crystal  symmetry  case  method  remark  result  expt.
Zr2NbN3  P-3m1  -  optB88-vdW  -  electronic DOS in a window of about ±0.2 eV centered on the Fermi energy 0.362 states/eV per atom  -
tetragonal Ni2InSb  P4/mmm, No. 123  -  DFT (PBEsol)  -  formation energy from the elements 0.00 eV/atom  -
tetragonal Sc3InAl2N6  P4mm, No. 99  (001) biaxial strain, ε = +0.8%  PET-MAD-S 1.6 (machine-learned potential)  -  lowest zone-centre optic mode frequency (negative when imaginary) -163.0 cm^-1  -
GeSnS2Se2  -  sheet, +2.4% uniaxial strain along a shortest lattice vector  r2SCAN meta-GGA  -  conduction-band effective mass 0.36 mₑ  -
monoclinic strontium aluminum tantalate (Sr2AlTaO6)  C2/m, No. 12  -1.5% [010] uniaxial strain  DFT (PBE)  doubtful  strain-induced change in total energy 2.422 meV atom⁻¹; axial stress under uniaxial loading (tensile positive) -4.269 GPa  -
W5Ge4Si6  Cm  -  MACE-MPA-0 (machine-learned potential)  without LO-TO splitting  top zone-centre optical mode 371 cm^-1  -
hexagonal zirconium(IV) carbide (ZrC)  P-6m2, No. 187  -  PET-MAD-S 1.6 (machine-learned potential)  -  relative energy (rocksalt phase = 0) 776.3 meV atom⁻¹  -
tetragonal ordered Sn0.3Si0.7  I-4m2, No. 119  -  optB88-vdW  -  electronic DOS in a window of about ±0.2 eV centered on the Fermi energy 0.109 states/eV per atom  -
trigonal ordered Cd0.5Zn0.5S0.5Se0.5  P3m1, No. 156  (0001) biaxial strain, ε = -1%  HSE06@PBE  -  calculated band gap 1.41 eV  Cd0.5Zn0.5S0.5Se0.5 (wurtzite, P63mc): band gap 2.43 eV (film, 300 K, optical transmission)
orthorhombic AuPb4  Ccce, No. 68  starting from the Ccca structure  DFT-LDA  -  electronic DOS in a window of about ±0.2 eV centered on the Fermi energy 0.503 states/eV per atom  -
tetragonal Sr2SnMnO6  P4/mmm, No. 123  -  DFT (PBE)  not the ground state; doubtful  electronic DOS in a window of about ±0.2 eV centered on the Fermi energy 0.123 states/eV per atom; spin polarization ratio near the Fermi energy 60.38 %  -
cubic dipotassium hexabromoplatinate  Fm-3m, No. 225  -  DFT (PBE)  -  conduction-band effective mass 0.51 mₑ  -
Ge3SiO8  C2/m  +2% uniaxial strain along [001]  rigid-ion Morse (force field)  -  V/N 9.2 A^3/atom  -
rhombohedral ordered Mg0.4Zn0.6S0.6Se0.4  R3m, No. 160  -  DFT (PBE)  -  calculated density 3.647 g/cm3; ⟨dNN⟩ 2.419 angstrom; unit cell dimension a 4.001 angstrom; cell parameter along the c axis 49.16 angstrom; average of the 4 shortest interatomic distances from the Mg site 2.494 angstrom  -
cubic KBH4  F-43m  +1% uniaxial strain along [110]  DFT (PBE)  without LO-TO splitting  top zone-centre optical mode 2345 cm^-1  unstrained KBH4 (Fm-3m): highest zone-centre phonon 2312 cm⁻¹ (powder, 295 K, Raman)
cubic trisilver phosphate  -  -  DFT (PBEsol)  -  V/N 13.3 A^3/atom  volume 13.68 Å³/atom (diffraction)